DFT results

According to vdW-DF2, hexagonal close-packed lutetium has a net magnetization of 0.00 μ_B/atom.

At the HSE06, corrected for spin-orbit coupling level, cobalt antimonate (#136) shows a calculated bandgap of 2.00 eV. Experiment gives it an optical gap of 1.82 eV (powder, UV-visible spectroscopy).

According to DFT-PBE, beta-PbO2 (P42/mnm) has a cell volume per atom of 14.9 A^3/atom. Experiment gives PbO2 (P42/mnm) a volume of 13.88 Å³/atom (diffraction).

According to BEEF-vdW, clathrate-I Au3Ba4Ge20 has a cell volume per atom of 25.0 A^3/atom. As measured, it has a volume of 23.32 Å³/atom (diffraction).

According to HSE06 with spin-orbit coupling, KSb5S8 (#7) (using the r2SCAN-rVV10 relaxed structure) has a calculated bandgap of 2.12 eV. As measured, it has an optical gap of 1.82 eV (crystalline).

At the DFT-PBEsol level, rock-salt strontium sulphide (#225) (using the r2SCAN-rVV10 relaxed structure) (remark: on the structure from r²SCAN+rVV10) shows an ion-clamped dielectric constant of 4.79. When SrS (Fm-3m) is measured, the electronic permittivity is 4.4 (rock-salt).

According to B3LYP, VNaSi2O6 (#15) has a formation energy from the elements of -2.88 eV/atom.

At the DFT-PBE level, double perovskite cesium sodium iron chloride shows a formation energy from the elements of -1.54 eV/atom.

According to r²SCAN+D3, Heusler GaTiCo2 has a spin contribution to the Co magnetic moment of 1.14 μ_B.

According to PBE0, PbFeO4B (#62) has a calculated E_g (direct) of 4.30 eV.

According to PBE0, scheelite yttrium lithium fluoride has a Debye temperature of 436 K.

At the DFT (LDA) level, lithium triniobate (#14) shows a static dielectric constant of 33.5. Experiment gives it a static permittivity of 34 (ceramic, at microwave frequency).

According to DFT (LDA), Ag3CuS2 (I41/amd) has a formation energy from the elements of -0.03 eV/atom.

At the vdW-DF2 level, low-temperature germanium(IV) sulfide (#43) shows a formation energy from the elements of -0.32 eV/atom. Experimentally, GeS2 (P21/c) has a formation enthalpy of -125 kJ/mol (at 298 K, by fluorine bomb calorimetry).

According to DFT-PBE, hcp holmium (remark: 4f moments left out) has a spin contribution to the Ho magnetic moment of 0.00 μ_B. When Ho (P63/mmc) is measured, the ordered moment is 9.5 μB (hexagonal, for Ho, neutron diffraction).

According to HSEsol, Ag2Sc (#139) has a formation energy from the elements of -0.33 eV/atom.